| formula | space group | system | method | remark | result | experiment |
|---|---|---|---|---|---|---|
| tetragonal intermetallic Ti4NiAg | P4/mmm, tetragonal | +2% biaxial strain parallel to (110) | PET-OMat-S (machine-learned potential) | - | volume 16.3 Å³/atom | - |
| BaSrO2 | P-6m2 | +1% uniaxial strain along [11-20] | PET-MAD-S 1.6 (machine-learned potential) | - | total energy per atom referenced to zero strain 0.453 meV/atom; uniaxial tensile stress (negative in compression) 0.825 GPa | - |
| cubic intermetallic LiTaRhTl | F-43m, cubic | - | vdW-DF-C09 | - | volume 15.9 Å³/atom | - |
| orthorhombic As1 N1 O1 | I212121, orthorhombic | - | HSE06 hybrid DFT | - | calculated minimum direct band gap 4.700 eV; hole effective mass (harmonic mean over directions) 2.278 m₀; Hill shear modulus 31.98 GPa; isotropic Young's modulus in the Voigt–Reuss–Hill (VRH) scheme 77.70 GPa; Poisson's ratio (Voigt–Reuss–Hill average) 0.215; polycrystalline longitudinal sound velocity 4.778 km s⁻¹ | - |
| ZrAgGe | P4/nmm | on the lattice of ZrCuGe | r2SCAN meta-GGA | - | mean nearest-neighbor separation 2.597 Å; ⟨d⟩ from the Ag site to its 12 NNs 2.776 Å | - |
| hexagonal PuF3 (plutonium fluoride) | P63/mmc, hexagonal | uniaxially strained by +2.4% along [11-20], zero transverse strain | HSE06 hybrid DFT | - | net spin moment 1.25 μ_B/atom | - |
| hexagonal Hf4AuCuC2 (hafnium gold copper carbide) | P-6m2, hexagonal | - | MACE-MPA-0 (machine-learned potential) | - | lowest ω_opt(Γ) (< 0 if imaginary) 26.98 cm⁻¹ | - |
| tetragonal intermetallic PtPd2Mg | P4/mmm, tetragonal | - | TM | - | calculated band-gap energy 0.00 eV | - |
| monoclinic Al2 As7 Ga5 In1 Sb1 | Pm, monoclinic | uniaxial strain ε = +1% along [001] | vdW-DF3-opt2 | - | volume 24.8 Å³/atom | - |
| monoclinic C6H4N2Se | P21/c, monoclinic | under an applied pressure of 3 GPa | DFT-LDA | - | calculated minimum direct band gap 2.961 eV | - |
| monoclinic intermetallic VPd6Au2 | C2/m, monoclinic | - | DFT (PBEsol) | - | net spin moment 0.09 μ_B/atom | - |
| orthorhombic intermetallic Rh5Al3 | Cmmm, orthorhombic | - | PET-MAD-S 1.6 (machine-learned potential) | - | volume 13.5 Å³/atom | - |
| rhombohedral Ge5 Si5 Sn4 | R3m, rhombohedral | +2% biaxial strain parallel to (0001) | PET-OMat-S (machine-learned potential) | - | volume 26.8 Å³/atom | - |
| tetragonal Sr2ZrPt3Sb4 (strontium zirconium platinum antimonide) | P-4m2, tetragonal | -1.2% biaxial strain parallel to (001) | TM | - | electronic DOS in a window of about ±0.2 eV centered on the Fermi energy 0.453 states/eV per atom; total energy per atom referenced to zero strain 2.154 meV/atom; ⟨σ∥⟩ (tension positive) -1.216 GPa | - |
| monoclinic Ba2 O2 Pb1 S2 | P21/m, monoclinic | with the lattice vectors of Ba2GeO2S2 | evGW0@r²SCAN | - | calculated minimum direct band gap 2.351 eV | - |
| tetragonal intermetallic BaSr3Pd | I4mm, tetragonal | - | r²SCAN+SOC | - | electronic DOS in a window of about ±0.2 eV centered on the Fermi energy 0.663 states/eV per atom | - |
| tetragonal intermetallic NbRh2 | I4/mmm, tetragonal | - | r2SCAN meta-GGA | - | Debye temperature derived from elastic moduli 364.6 K | - |
| orthorhombic Ge1 Hf2 O8 Sn1 | Cmmm, orthorhombic | - | MACE-MPA-0 (machine-learned potential) | - | ΔHf -2.71 eV atom⁻¹ | - |
| orthorhombic C2 Cu1 K2 O6 | Fdd2, orthorhombic | under an applied pressure of 9 GPa | LDA+U | - | largest local magnetic moment (spin contribution) 0.613 μ_B | - |
| NpSn3 | P4/mmm | +1% biaxial strain in the (100) plane | MACE-MPA-0 (machine-learned potential) | - | total energy per atom referenced to zero strain 1.524 meV/atom; ⟨σ∥⟩ (tension positive) 0.952 GPa | - |
| monoclinic C4H4N8O2 | P21/c, monoclinic | under an applied pressure of 4.5 GPa | rVV10 | without LO-TO splitting | top zone-centre optical mode 3245 cm⁻¹ | - |
| sinoite (Si2N2O) | - | - | MS0 | - | ΔHf -1.73 eV atom⁻¹ | formation enthalpy -887.5 kJ/mol (sinoite, 298.15 K) |
| wurtzite CdO | - | uniaxial strain ε = +1% along [11-20] | DFT (PBEsol) | without LO-TO splitting | top zone-centre optical mode 427 cm⁻¹ | unstrained CdO (rocksalt, Fm-3m): highest zone-centre phonon 262 cm⁻¹ (infrared measurements) |
| tetragonal intermetallic CuTl5 | P4/mmm, tetragonal | with the lattice vectors of CuIn5 | r2SCAN meta-GGA | doubtful | electronic DOS in a window of about ±0.2 eV centered on the Fermi energy 0.392 states/eV per atom | - |